Simulation summary

WC predicts that GdN [Fm-3m, no. 225] has an electronic DOS in a window of about ±0.2 eV centered on the Fermi energy of 0.060 states/eV per atom, a spin polarization ratio near the Fermi energy of 71.23 % and a largest atomic spin magnetic moment of 6.951 μ_B. As measured, GdN (Fm-3m) has an ordered moment of 7 μB (film, 79.4 nm, for Gd, SQUID saturation magnetisation).